Calculated properties

NiS2 (space group P-3m1, No. 164) / r2SCAN+D3(BJ) / volume: 15.2 Å³/atom; vs measured: NiS2 (Pa-3): volume = 15.24 Å³/atom (135 K, diffraction)
TaCoAg (space group Cmcm, No. 63), +1.6% [010] uniaxial strain / EAM (force field) / energy relative to the unstrained cell: 1.195 meV/atom / uniaxial stress, positive in tension: 1.522 GPa
C12H8AuN5O3 (space group C2, No. 5) / rVV10 (remark: without LO-TO splitting) / highest zone-center phonon frequency: 3143 cm-1
Pd2CuSn (space group Pmmm), at 4 GPa / r2SCAN+SOC / volume: 15.0 Å³/atom
Ga3Al2As5 (space group I-4m2) / GW (G₀W₀@PBE) (remark: doubtful: the k-mesh, or the interpolation on it, may be too coarse) / theoretical smallest direct gap: 1.803 eV; vs measured: Al0.40Ga0.60As (alloy, F-43m): band gap = 1.92 eV (film, 296 K, band-edge photoluminescence peak energy, composition by AES)
TlYbSe2 (space group P63/mmc) / DFT-PBEsol (remark: without LO-TO splitting) / highest zone-center phonon frequency: 195 cm-1
orthorhombic MoF6, +1.5% [001] uniaxial strain, lateral dimensions fixed / M05-2X / theoretical smallest direct gap: 9.649 eV
CoIrNiSi6 (space group P3m1, No. 156) / DFT-PBEsol / formation energy: -0.53 eV/atom
Ni2In (space group Pnma, No. 62), +1% [001] uniaxial strain / DFT-r2SCAN / longest distance from In to its first shell of neighbours: 3.011 Å / mean transverse strain: -0.338 %
Ba3Ge2Si2 (space group Immm, No. 71) / mBEEF / density of states within about 0.2 eV of the Fermi level: 0.435 states/eV per atom
ordered In0.5Ga0.5P0.25As0.75 (space group Cmm2, No. 35), P1-ordered, unlike-pair fraction 67% / TASK / theoretical band gap: 1.07 eV
Y3ScO6 (space group R3, No. 146), +1.6% [0001] uniaxial strain / AK13 (remark: doubtful) / hole mass (harmonic mean over directions): 2.732 m_e
Ba2RuCoO6 (space group Fm-3m, No. 225) / DFT-r2SCAN (remark: doubtful) / formation energy: -2.07 eV/atom
WAu3 (space group Pmmn, No. 59) / TPSS (remark: doubtful: it includes the strain energy of another functional's geometry) / formation energy: 0.50 eV/atom
MgMnTeO6 (space group P312) / DFT-PBEsol (remark: not the ground state) / volume: 10.8 Å³/atom
CaScCu2Ge2 (space group P-3m1) / SCAN (remark: doubtful: it includes the strain energy of another functional's geometry) / formation energy: -0.65 eV/atom